First-principles data

At the DFT-PBEsol level, NbMoCSi (P3m1) (P3m1 order with 57% unlike pairs) shows a mean atomic volume of 12.9 Å³ per atom.

According to DFT-PBE, NbO₄Zr (No. 115) (+1.2% biaxial strain in the (001) plane) has a mean atomic volume of 11.4 Å³ per atom.

According to PET-OMat-S (machine-learned potential), C₂MoTa (No. 187) (remark: without LO-TO splitting) has an ω_max(Γ) of 652 cm⁻¹.

According to DFT-PBE, B1 BrLi has a calculated electronic band gap of 5.04 eV. Experiment gives BrLi (Fm-3m) a band gap of 7.9 eV.

According to revPBE, rutile O₂Ti has a mean atomic volume of 10.8 Å³ per atom. As measured, it has a volume of 10.39 Å³/atom (300 K, diffraction).

At the DFT-PBEsol level, Al₄NiPt₃ (No. 146) (+2% uniaxial strain along [1-100]) shows a lattice parameter c of 8.264 Å, a D_calc of 11.15 g cm⁻³, an avg. NN distance r_NN of 2.512 Å, a smallest first-neighbour distance of platinum of 2.502 Å, a maximum first-shell bond length around platinum of 3.088 Å and a strain averaged over the two transverse directions of -0.622 %.

At the DFT-PBE level, AuGaTe₂ (No. 129) (-1.5% biaxial strain in the (001) plane) shows a unit cell dimension a of 4.075 Å, a lattice parameter c of 11.72 Å, a D_calc of 8.904 g cm⁻³, an avg. NN distance r_NN of 2.882 Å, a smallest first-neighbour distance of gallium of 2.882 Å and a maximum first-shell bond length around gallium of 2.894 Å.

According to rVV10, hexagonal MoTe₂ has a unit cell dimension a of 3.598 Å, a lattice parameter c of 14.23 Å, a D_calc of 7.310 g cm⁻³, an avg. NN distance r_NN of 2.765 Å, a smallest first-neighbour distance of molybdenum of 2.765 Å and a maximum first-shell bond length around molybdenum of 2.765 Å. As measured, it has a = 3.517 Å (2H) and a density of 7.8 g/cm³ (2H (α)).

At the MS2 level, AlAs₂B₃N₂ (No. 156) (at 1 GPa) shows a DOS within ~0.2 eV of E_F of 0.147 states/eV per atom.

At the DFT-PBEsol level, AlN (+3.6% biaxial strain in the (0001) plane, other dimensions held) shows a minimum optical phonon frequency ω_min at the Γ point (imaginary modes negative) of 242.1 cm⁻¹ and an average high-frequency dielectric constant of 4.733. Measurements on unstrained AlN (P63mc) find an electronic permittivity of 4.6.

At the DFT-PBEsol level, V3MoO6 (R3) (+1.6% biaxial strain in the (0001) plane) shows a DOS within ~0.2 eV of E_F of 0.384 states/eV per atom, a spin polarization near the Fermi level of 53.19 %, a largest local magnetic moment (spin contribution) of 1.237 μ_B, an E_strained − E_unstrained of 4.048 meV per atom and a half-trace of the in-plane stress tensor (compression negative) of 4.154 GPa.

At the PET-OMAD-S (machine-learned potential) level, Ba₂NbO₆Ti (No. 123) (+2% biaxial strain in the (110) plane, other dimensions held) shows an E_strained − E_unstrained of 12.83 meV per atom and a half-trace of the in-plane stress tensor (compression negative) of 7.488 GPa.